Simulation summary

compound	symmetry	system	functional	remark	result	experiment
α-WSnO4	-	+1.5% biaxial strain in the (100) plane	PBEsol	doubtful: two programs disagree under PBEsol	calculated direct band gap 1.280 eV	unstrained WSnO4 (β, cubic, P213): band gap 2.6 eV
BaAu2SiTe3Se	P1	+1.6% uniaxial strain along [100]	DD-r²SCANH	-	calculated E_gap 1.8 eV	-
φ-AgIn2	I4/mcm	-2% biaxial strain in the (001) plane	LDA	-	density of states N(E) averaged over approximately E_F ± 0.2 eV 0.385 states/eV per atom	-
AgIn2GaF6	P-3m1	-	PET-MAD-S 1.6 (machine-learned potential)	without LO-TO splitting	highest phonon wavenumber at q = 0 (without LO–TO splitting) 503 1/cm	-
Na3As-type sodium phosphide	-	-	LDA	-	m_h* (harmonic average over directions) 0.254 m₀	-
L12 TiPd3	-	+1.5% biaxial strain in the (111) plane	OFR2	-	volume per atom 15 Å³ per atom	unstrained TiPd3 (Pm-3m): volume 13.94 Å³/atom (diffraction)
ordered Ga0.4Al0.6Sb	R3m	at 4 GPa	DSH	-	calculated E_gap 1.5 eV	-
TaNi6Sn	P4/mmm	-	r2SCAN	-	volume per atom 12 Å³ per atom	-